Li2MgB4C4 (C2/c) by HSE06 → theoretical minimum direct band gap 1.96 eV
Ti2O3S (P4/nmm) by HSE06 → theoretical band gap 1.74 eV
L12 FePd3 by PBEsol, harmonic → lowest non-acoustic phonon frequency at Γ using the PBEsol functional (negative values denote imaginary modes) 137 cm^-1, highest Γ-point phonon frequency without LO-TO splitting (PBEsol) 226 cm^-1, min ωph(q) over cell-doubling q (PBEsol, < 0 if imaginary) 48 cm^-1, most negative imaginary-mode wavenumber calculated with the PBEsol functional (0 if none) 0 cm^-1, maximum lattice vibrational frequency at the PBEsol level 264 cm^-1, ⟨ωph⟩ from PBEsol 155 cm^-1
orthorhombic WNiB (Pnma, No. 62) by a learned potential, on a structure that the potential relaxed and DFT didn't → V_MLIP (MLIP-relaxed geometry, not DFT-relaxed) 10.21 Å³ per atom, formation energy from a machine-learning potential on its own relaxed structure without DFT relaxation -0.338 eV per atom, MLIP energy above competing phases (MLIP-relaxed structure, no DFT relaxation) 16 meV per atom
Fr2O (Pnma) by r²SCAN+rVV10 → magnetic moment 0.00 Bohr magnetons per atom
trigonal Sc2IrTe6 (P-3m1, No. 164) by r²SCAN+rVV10 → B0 38 GPa
tetragonal NiPtSi4 (P4/mmm, No. 123) by r²SCAN → magnetic moment 0.00 Bohr magnetons per atom
CuGeO3 (Pmma) by HSE06 → theoretical minimum direct band gap 4.18 eV, D_calc 4.64 g/cm^3, decomposition energy ΔEd (compound minus competing phases) -34 meV per atom; vs expt.: density 5.1 g/cm³ (300 K); CuGeO3 (dehydrated dioptase type, R-3): band gap 3.47 eV (powder, 300 K, UV-VIS reflectance)
orthorhombic LiBiS2 (Cmme, No. 67) by r²SCAN+rVV10 → theoretical minimum direct band gap 1.81 eV
monoclinic Ag7V8O24 (P2, No. 3), neutral oxygen vacancy by r²SCAN → change in total cell magnetization due to one vacancy -1.55 Bohr magnetons
NaAgSnTe2 (Pnma), (100) surface by r²SCAN+rVV10 → surface energy γ 0.26 J/m2
monoclinic Ta3AlSi5 (C2, No. 5), (021) surface by PBEsol → surface energy γ 2.46 J/m2
orthorhombic Zn2Ti3O8 (Pmn2_1, No. 31) by r²SCAN → E_f -2.77 eV per atom
AgCuGaAlS4 (P2221) by r²SCAN+rVV10 → theoretical band gap 1.64 eV
tetragonal Sr2Ni2BN3 (P4/mmm, No. 123) by r²SCAN → E_f -0.81 eV per atom
triclinic CsAuSn15Te15 (P1, No. 1) by r²SCAN → rigidity modulus 13 GPa, Young's modulus (Y) 32 GPa
Y2MnSi4 (Amm2) by r²SCAN → mean atomic volume 18.6 Å³ per atom
triclinic MgSn3O7 (P-1, No. 2) by HSE06 → theoretical band gap 3.33 eV
triclinic La6PtI10 (P-1, No. 2), (001) surface by RPBE (remark: relaxed again to a volume 19% larger than its try's) → adsorption energy of H2O calculated with the RPBE functional -0.46 eV
Cd4Ti8N7 (P-3m1) by r²SCAN → theoretical band gap 0.00 eV
CuCd2ZnS4 (I-42m) by r²SCANh → theoretical band gap 0.46 eV
kutnahorite (CaMn(CO3)2) by r²SCAN+U → B0 96 GPa
Mg6Zn14UTe3O32 (C2) by HSE06 → mean atomic volume 11.3 Å³ per atom
GaS (C2/m) by r²SCAN+rVV10 → mean atomic volume 21.8 Å³ per atom; vs expt.: GaS (P63/mmc): volume 21.57 Å³/atom (diffraction)
LiBiO3 (Pccn) by r²SCAN → E_f -1.34 eV per atom
CaCoNiSi2 (I-4m2), (001) surface by r²SCAN → workfunction 2.48 eV
LuMo(PO4)3 (R-3), (01-12) surface by r²SCAN → surface energy γ 0.71 J/m2
YPt5Si (P4/mmm), (111) surface by r²SCAN → workfunction 4.58 eV
orthorhombic Y2NiZn (Amm2, No. 38) by MS2 → mean atomic volume 21.4 Å³ per atom
Pd6Zn2Si (P-62m) by r²SCAN → rigidity modulus 32 GPa, Young's modulus (Y) 91 GPa
triclinic K2PbSnBr2Cl4 (P1, No. 1), (111) surface by r²SCAN+rVV10 → surface energy γ 0.25 J/m2
triclinic Bi2SbAsO8 (P-1, No. 2) by HSE06 → mean atomic volume 12.2 Å³ per atom